{"compound": "Co3Be4P", "space_group": "R-3m", "method": "r2SCAN", "V/N [A^3/atom]": 8.7}
{"compound": "hexagonal NdFeNi3B", "space_group": "P6/mmm, hexagonal", "method": "r2SCAN", "V/N [A^3/atom]": 13.0}
{"compound": "monoclinic MgAlF5", "space_group": "Cm, monoclinic", "method": "HSE06", "V/N [A^3/atom]": 11.9}
{"compound": "tetragonal Li2MgSnSe4", "space_group": "I-4, tetragonal", "method": "r²SCAN+rVV10", "V/N [A^3/atom]": 25.4}
{"compound": "triclinic Ca2Fe3O7", "space_group": "P-1, triclinic", "method": "r²SCAN+U", "V/N [A^3/atom]": 10.7}
{"compound": "orthorhombic ScH2(BH4)", "space_group": "Pban, orthorhombic", "method": "r²SCAN+rVV10", "V/N [A^3/atom]": 7.1}
{"compound": "trigonal Mg3MnC", "space_group": "P3m1, trigonal", "method": "r2SCAN", "V/N [A^3/atom]": 16.2}
{"compound": "hexagonal K3As", "space_group": "P63/mmc, hexagonal", "experiment": "volume = 36.99 Å³/atom (diffraction)", "method": "r2SCAN", "V/N [A^3/atom]": 37.2}
{"compound": "orthorhombic Na2Ni3S4", "space_group": "Fmmm, orthorhombic", "method": "r2SCAN", "V/N [A^3/atom]": 18.1}
{"compound": "hexagonal Pa2Mo3Al", "space_group": "P63/mmc, hexagonal", "method": "PBE", "V/N [A^3/atom]": 19.2}
{"compound": "monoclinic GdCl2", "space_group": "P2/c, monoclinic", "method": "r²SCAN+rVV10", "V/N [A^3/atom]": 26.3}
{"compound": "rhombohedral Zn2FeAl3O8", "space_group": "R-3m, rhombohedral", "method": "r²SCAN+U", "V/N [A^3/atom]": 9.8}
{"compound": "NaPb2NbO5", "space_group": "P4mm", "method": "vdW-DF-cx", "V/N [A^3/atom]": 15.8}
{"compound": "tetragonal Li2SrOs2O7", "space_group": "I4/mmm, tetragonal", "method": "r2SCAN", "V/N [A^3/atom]": 11.1}
{"compound": "tetragonal Nb5Si3", "space_group": "I4/mcm, tetragonal", "experiment": "volume = 15.91 Å³/atom (diffraction)", "method": "r2SCAN", "V/N [A^3/atom]": 16.0}
{"compound": "triclinic NaAg4Mn2Cl12", "space_group": "P-1, triclinic", "method": "r²SCAN+U+rVV10", "V/N [A^3/atom]": 23.2}
{"compound": "rhombohedral La2ZrZn9", "space_group": "R3m, rhombohedral", "method": "r2SCAN", "V/N [A^3/atom]": 18.4}
{"compound": "W3Te2Br2", "space_group": "P-1", "method": "r²SCAN+D4", "V/N [A^3/atom]": 25.5}
{"compound": "tetragonal NaCdAuO2", "space_group": "I4mm, tetragonal", "method": "r²SCAN+rVV10", "V/N [A^3/atom]": 14.0}
{"compound": "cubic LuSc3N4", "space_group": "Pm-3m, cubic", "method": "r2SCAN", "V/N [A^3/atom]": 11.9}
{"compound": "tetragonal Si2ON2", "space_group": "I4/m, tetragonal", "experiment": "Si2ON2 (Cmc21): volume = 11.70 Å³/atom (diffraction)", "method": "r2SCAN", "V/N [A^3/atom]": 12.9}
{"compound": "hexagonal Sc2Hf2CuP4", "space_group": "P-6m2, hexagonal", "method": "r2SCAN", "V/N [A^3/atom]": 17.3}
{"compound": "orthorhombic V2Si", "space_group": "Pnma, orthorhombic", "method": "r2SCAN", "V/N [A^3/atom]": 13.2}
{"compound": "orthorhombic CrPd", "space_group": "Cmcm, orthorhombic", "method": "PBE", "V/N [A^3/atom]": 14.7}
{"compound": "eulytine (Bi4Si3O12)", "experiment": "volume = 14.32 Å³/atom (diffraction)", "method": "r2SCAN", "V/N [A^3/atom]": 14.4}
{"compound": "Cs2KBiCl6", "space_group": "Fm-3m", "method": "r²SCAN+rVV10", "V/N [A^3/atom]": 35.2}
{"compound": "monoclinic CdS2O7", "space_group": "C2/c, monoclinic", "method": "r2SCAN", "V/N [A^3/atom]": 14.5}
{"compound": "orthorhombic RbCu2Br3", "space_group": "Cmcm, orthorhombic", "method": "r²SCAN+rVV10", "V/N [A^3/atom]": 27.1}
{"compound": "rhombohedral CsTaF6", "space_group": "R-3, rhombohedral", "method": "r2SCAN", "V/N [A^3/atom]": 18.2}
{"compound": "AgNiF6", "space_group": "P-1", "method": "PBE", "V/N [A^3/atom]": 13.3}
{"compound": "cubic ZrCuIn", "space_group": "F-43m, cubic", "method": "PBE", "V/N [A^3/atom]": 20.2}
{"compound": "RbFe3O5", "space_group": "P-1", "method": "r2SCAN", "V/N [A^3/atom]": 12.4}